[PBEsol] trigonal CrPtTe2 in No. 164, (11-20) surface plane, 8.3 Å film (remark: doubtful): density of states within about 0.2 eV of the Fermi level = 0.723 states/eV per atom, spin polarisation near the Fermi level = 11.70 %
[SevenNet-l3i5 (machine-learned potential)] tetragonal In2N5Sc3 in No. 139, (110) surface plane, 4.5 Å film: surface energy = 0.82 J/m²
[PBE] trigonal AsGa3NP in No. 156: lowest optical phonon at the zone centre (negative if imaginary) = 60.97 cm⁻¹
[r2SCAN] trigonal C2Mo3N2Ti in No. 164: energy of formation = -0.53 eV per atom
[HSE06] orthorhombic AsGa in No. 36, under +1% of biaxial strain in the (10-10) plane: theoretical widest gap near the Fermi level = 1.190 eV, theoretical gap between filled and empty levels = 1.190 eV [experiment: unstrained AsGa (F-43m): band gap = 1.4 eV (300 K)]
[PET-OMAD-S+D3(BJ) (machine-learned potential)] Be2BrCl3 in Cm: bulk modulus = 13 GPa
[r2SCAN] FeSi-type OsSi in P213, (001) surface, 9.5 Å film: work function = 4.91 eV
[vdW-DF-cx] trigonal HgSeTeZn in No. 156, (11-20) surface plane, 8.6 Å film (remark: doubtful: it includes the strain energy of another functional's geometry): surface energy = 0.30 J/m²
[PBEsol] trigonal NiRu2 in No. 164, (11-20) surface plane, 6.6 Å film: surface energy = 2.91 J/m²
[PBEsol] Cs3RbO2 in R-3m: mean electron mass = 0.35 electron masses
[optB88-vdW] hexagonal AsBrW in No. 186: mean electron mass = 0.50 electron masses
[PBE] orthorhombic MnO4V in No. 65, (100) surface plane, 6.4 Å film: work function = 6.27 eV
[MACE-MPA-0 (machine-learned potential)] TiCoSi in P-62m, (10-10) surface, 15.6 Å film: surface energy = 2.71 J/m²
[PBE0@PBE] BaInBO3F2 in P-62c, neutral In vacancy, 48-atom cell: theoretical widest gap near the Fermi level = 3.280 eV, theoretical gap between filled and empty levels = 2.406 eV, net spin moment of the cell = 2.984 μB, largest spin moment on one atom = 0.368 μB
[r²SCAN+D3(BJ)] monoclinic In4SSe3 in No. 8, ultrathin sheet, 1 layer: theoretical band gap = 2.09 eV
[PBEsol] monoclinic Al2CoNi in No. 4, (001) surface plane, 9.1 Å film: surface energy = 2.72 J/m²
[RPBE] S2W, P(S) center in a sheet, 1 in 24 (remark: doubtful): net spin moment of the cell = 0.144 μB, largest spin moment on one atom = 0.012 μB
[PBE] CaMgSi in Pnma, (010) surface, 8.8 Å film (remark: doubtful: it includes the strain energy of another functional's geometry): surface energy = 1.05 J/m²
[r²SCAN+rVV10] SbScSeTe2, Sn(Sb) center in a sheet, 1 in 7 (remark: doubtful: it includes the strain energy of another functional's geometry): substitution energy = -0.35 eV
[PBEsol] Cs2CdSe2O6 in R-3m, Zn substituting for Cd, 1 in 4: lattice constant a = 5.774 Å, lattice constant c = 20.69 Å, mean distance from the doped site to its 6 nearest neighbours = 2.175 Å, change in volume per atom = -1.770 %
[PBEsol] orthorhombic MoSi6W2 in No. 21: volume = 13.3 Å³ per atom
[PBEsol] dhcp Co in No. 194, (0001) surface plane, 13.9 Å film: mean distance to the nearest neighbour = 2.429 Å, distance between the film's outermost nuclei = 11.94 Å, shortest distance between two atoms = 2.415 Å
[PBE] body-centered tetragonal Sn in No. 139, (101) surface plane, 11.0 Å film: work function = 4.06 eV [experiment: Sn (β, tetragonal, I41/amd): work function = 4.38 eV (photoelectric)]
[LDA] Pb2SSe in R-3m, (11-20) surface, 10.8 Å film: work function = 4.50 eV
[PBE+D3(BJ)] monoclinic GaSbSe2Te in No. 8 (remark: doubtful): density of states within about 0.2 eV of the Fermi level = 0.184 states/eV per atom
[PBE] β-CSi, (110) surface plane, 4.6 Å film, hydrogen-capped: electron affinity = 2.55 eV
[HSE06] cassiterite (O2Sn), (100) surface plane, 4.8 Å film: theoretical smallest direct gap = 3.319 eV [experiment: bulk O2Sn (P42/mnm): band gap = 3.6 eV (300 K, optical)]
[MACE-MPA-0 (machine-learned potential)] trigonal AlAs2In3N2 in No. 156: volume = 20.0 Å³ per atom
[PBE] tetragonal LaScSi in No. 139, (100) surface plane, 4.3 Å film: mean distance to the nearest neighbour = 2.804 Å, distance between the film's outermost nuclei = 3.019 Å, shortest distance between two atoms = 2.655 Å
[PBE] NiAs-type TeZr in No. 194, Cl(Te) center, 1 in 18: substitution energy = 0.69 eV
[MACE-MPA-0 (machine-learned potential)] monoclinic GeN8Si2Sn2Zr in No. 6: highest zone-centre vibration of the computed cell = 801.5 cm⁻¹
[PBE+D3(BJ)] trigonal SSeW in No. 156, ultrathin sheet, 1 layer (remark: doubtful): electron affinity = 3.95 eV